## rhombohedral NaMoO2 (sodium molybdenum oxide) (space group #166), (11-20) slab, slab thickness = 7.1 Å
DFT (LDA) results
workfunction: 2.91 eV

## hexagonal BiTeCl (space group #186), two-dimensional crystal, 4-layer-thick film
DFT-HSE06 results
remark: doubtful: the step to a band edge, which was taken from another method's bands, may not hold here
workfunction: 3.87 eV
observed: BiTeCl (P63mc): work function = 4.5 eV ((001) face, 300 K, secondary photoelectron cutoff)

## (010)-oriented MnP-type PdGe surface (space group #62), slab thickness = 3.6 Å
DFT-PBE results
workfunction: 4.74 eV

## Si4CGe3 (space group Cm), (010) surface, 7.3 Å film
DFT-PBEsol results
workfunction: 4.87 eV

## WO2 (tungsten oxide), (110) thin film, around 10 angstroms thick, outermost oxygen swapped out for selenium
DFT-PBEsol results
workfunction: 4.56 eV

## (10-10)-oriented trigonal Cu-Al compound CuAl3 surface (space group #164), slab thickness = 7.3 Å
DFT-PBE results
workfunction: 3.88 eV

## H2CdO2, P substituting for O in a sheet, 25% P
DFT-HSE06 results
remark: doubtful: the step to a band edge, which was taken from another method's bands, may not hold here
workfunction: 2.70 eV

## (110)-oriented zinc-blende BSb surface, slab thickness = 5.6 Å
DFT-PBEsol results
workfunction: 5.15 eV

## (010)-oriented orthorhombic PtNiGeSi surface (space group #26), slab thickness = 11.8 Å
DFT-PBEsol results
workfunction: 4.79 eV

## NbSi2 (niobium silicide), (0001) thin film, around 9 angstroms thick, outermost niobium swapped out for tantalum
DFT-PBE results
workfunction: 4.14 eV

## (11-20)-oriented hexagonal Ta2AsP surface (space group #187), slab thickness = 6.6 Å
revPBE results
workfunction: 4.14 eV

## Bi2Te3 (bismuth telluride), silicon replacing bismuth (SiBi) in a sheet, 25% Si doping
SCAN results
workfunction: 5.02 eV

## TaMoN2 (space group Imm2), (100) surface, 4.3 Å film
DFT-PBEsol results
workfunction: 4.00 eV

## Ca2N (space group R-3m), (11-20) surface, 10.7 Å film
DFT (LDA) results
workfunction: 2.52 eV
observed: Ca2N (R-3m): work function = 3.5 eV (photoemission)

## HfZrNbTe6, sheet
DFT-r2SCAN results
workfunction: 4.66 eV

## monoclinic Zr2Ti3N5 (zirconium titanium nitride) (space group #12), (100) slab, slab thickness = 18.0 Å
DFT-PBE results
workfunction: 3.65 eV